Within DFT (r2SCAN), Rb3SbF6 in R3 (remark: doubtful) is found to have an electron band mass of 1.22 mₑ.
ZnSr₂Te₂F₂ in P-4m2, no. 115 was studied in DFT (PBEsol), where its lowest ω_opt(Γ) (< 0 if imaginary) equals 61.42 cm^-1, its average high-frequency dielectric constant equals 5.797 and its zero-frequency electronic refractive index (directional average) equals 2.408.
Within DFT (PBEsol), Zn₂Mg₂CdS₂Te₃ in Cm, no. 8 (remark: doubtful) is found to have a static relative permittivity of 9.9.
Within EAM (force field), intermetallic ZrNi₆Al in P4/mmm, no. 123 (pressure: 16 GPa) (remark: without LO-TO splitting) is found to have a top zone-centre optical mode of 382 cm^-1.
When unstrained Mg3V2O8 (orthorhombic, Cmce) is measured, the static permittivity is 9.1 (ceramic, at microwave frequency). magnesium orthovanadate in Cmce, no. 64 ((100)-plane biaxial strain: +1.5%, cell clamped out of plane) was studied in DFT (PBEsol), where its static relative permittivity equals 10.0.
SnGe₇Pb₄ in P3m1, no. 156 was studied in DFT (PBEsol), where its compression modulus equals 46 GPa.
Within r2SCAN+rVV10, ZnCd₅SSe₅ in R3, no. 146 (ε_biax = -1% in the (0001) plane) is found to have a V/N of 26.5 Å³/atom.
Within HLE17, Li₂InGaS₄ (lithium indium gallium sulfide) in I-4, no. 82 is found to have a directionally averaged hole effective mass (harmonic mean) of 0.951 mₑ.
Zn₄CdSe₄Te in Imm2, no. 44 was studied in DFT (PBEsol), where its θ_D^el equals 238.1 K.
Within DFT (PBEsol), Mn₂La₂O₃S₂ in I4/mmm, no. 139 (remark: not the ground state) is found to have a ΔE_f of -2.15 eV atom⁻¹.
Within MACE-MPA-0 (machine-learned potential), TaRb₂Cl₃F in Immm, no. 71 (remark: doubtful: it relaxed to a cell whose proportions differ from the given one's by over 8%) is found to have a lowest ω_opt(Γ) (< 0 if imaginary) of 33.34 cm^-1.
SrPdH₆ (strontium palladium hydride) in R-3m, no. 166 (uniaxially strained by -2.25% along [0001], zero transverse strain) was studied in hybrid DFT (HSE06), where its calculated bandgap equals 2.70 eV.
TiInSeS in R3m was studied in DFT (r2SCAN), where its V/N equals 22.1 Å³/atom.
In experiments on Co2B (I4/mcm), the ordered moment is 0.81 μB (single crystal, for Co, magnetometry). dicobalt boride in I4/mcm, no. 140 was studied in DFT (r2SCAN), where its mean density of states in a window of roughly ±0.4 eV centred on E_F equals 0.647 states/eV per atom, its spin polarization near the Fermi level equals -60.09 % and its maximum atom-resolved spin moment equals 1.437 μB.
Within Stillinger-Weber (force field), Cd3HgS3Te in Pmm2 is found to have a V/N of 26.9 Å³/atom.
Within hybrid DFT (HSE06), Zn₂SnSe₄ (zinc tin selenide) in I-4, no. 82 is found to have a calculated direct band gap of 1.796 eV.
Within DFT (PBEsol), K₂AcLaSe₄ (potassium actinium lanthanum selenide) in P2/m, no. 10 (remark: doubtful) is found to have an electron band mass of 0.60 mₑ.
InGa₆P₇ (indium gallium phosphide) in Imm2, no. 44 was studied in DFT (PBEsol) (remark: doubtful), where its electron band mass equals 0.32 mₑ.
PbSi₇ (lead silicide) in Cm, no. 8 was studied in optB88-vdW, where its calculated direct band gap equals 0.439 eV.
Within WC, CdRb₂F₂I₂ in I4/mmm, no. 139 is found to have a V/N of 27.9 Å³/atom.
Within DFT (PBEsol), MgAg₂SnSe₄ (magnesium silver tin selenide) in P-42m, no. 111 (at the lattice parameters of MgAg₂SnS₄) is found to have a lowest ω_opt(Γ) (< 0 if imaginary) of -52.26 cm^-1.
intermetallic HfCoZn in Cmcm, no. 63 (uniaxial strain ε = +0.75% along [100]) was studied in DFT (PBEsol), where its mean density of states in a window of roughly ±0.2 eV centred on E_F equals 0.537 states/eV per atom, its E_strained − E_unstrained equals 0.406 meV atom⁻¹ and its longitudinal stress in uniaxial tension (+) or compression (−) equals 1.208 GPa.
MAX-phase GaTa₂C ((0001)-plane biaxial strain: +2.4%, cell clamped out of plane) was studied in WC, where its mean density of states in a window of roughly ±0.2 eV centred on E_F equals 0.424 states/eV per atom.
Within PET-OMat-S (machine-learned potential), Ni2AuGa in P4/mmm (-1.2% biaxial strain in the (001) plane) is found to have a lowest ω_opt(Γ) (< 0 if imaginary) of 94.67 cm^-1.
sudovikovite (platinum diselenide) ([11-20], [0001] shear strain component = +2.25%) was studied in LDA (VWN)+SOC, where its mean density of states in a window of roughly ±0.2 eV centred on E_F equals 0.245 states/eV per atom and its average Fermi velocity equals 3.679 10⁵ m/s.
Mg₃Ta₂O₈ (magnesium tantalum oxide) in R-3m, no. 166 was studied in DFT (r2SCAN), where its lowest ω_opt(Γ) (< 0 if imaginary) equals 108.8 cm^-1, its average high-frequency dielectric constant equals 3.270, its zero-frequency electronic refractive index (directional average) equals 1.808 and its optical birefringence (extraordinary minus ordinary) equals 0.027.
Within r2SCAN+D3(BJ)-ATM, intermetallic Sc₂ZrIn in P4/mmm, no. 123 (ε_biax = +2% in the (001) plane) is found to have a V/N of 23.1 Å³/atom.
intermetallic Ir₃Pb₂Al in P4/mmm, no. 123 was studied in r2SCAN+SOC, where its ΔE_f equals 0.14 eV atom⁻¹.
Within DFT (PBEsol), MgCdZnS3 in R3m (remark: without LO-TO splitting) is found to have a top zone-centre optical mode of 359 cm^-1.
Mn2InC2 in Cmmm was studied in DFT (r2SCAN) (remark: not the ground state; doubtful), where its V/N equals 12.4 Å³/atom.
Al₂Ag₂Se₃Te in C2, no. 5 (ε_biax = -3% in the (001) plane) was studied in DFT (r2SCAN), where its cell parameter a equals 12.27 Å, its b lattice parameter equals 5.861 Å, its lattice parameter c equals 6.345 Å, its ρ_calc equals 5.196 g/cm3, its mean NN distance equals 2.475 Å and its shortest Al nearest-neighbour distance equals 2.380 Å.
Within DFT (LDA), ScIn₂N₃ (scandium indium nitride) in P-3m1, no. 164 ((0001)-plane biaxial strain: -2.25%, cell clamped out of plane) is found to have a calculated direct band gap of 1.324 eV.